DFT results

MgAl3SnN5 (P21, no. 4) | DFT-HSE06 | calculated bandgap energy: 3.79 eV
ordered Cd0.5Zn0.5Se0.5S0.5 (R3m, no. 160) | DFT-r2SCAN | calculated bandgap energy: 1.11 eV [observed: Cd0.5Zn0.5Se0.5S0.5 (wurtzite, P63mc): band gap = 2.43 eV (film, 300 K, optical transmission)]
Pt2Ga2Al (P-3m1) | DFT-r2SCAN | calculated bandgap energy: 0.00 eV
wurtzite BeS (P63mc, no. 186) | DFT-HSE06 | calculated bandgap energy: 4.62 eV [observed: BeS (F-43m): band gap = 5.5 eV]